crystal, space group, method, remark, highest zone-center phonon frequency [cm-1], measured
AgCu3S2, Ibam, DFT (r2SCAN), has imaginary modes; without LO-TO splitting, 431, -
Zn2TiO4, P4_322, DFT (r2SCAN), without LO-TO splitting, 711, "Zn2TiO4 (alloy, Fd-3m): highest zone-centre phonon = 721 cm⁻¹ (295 K, polarized Raman)"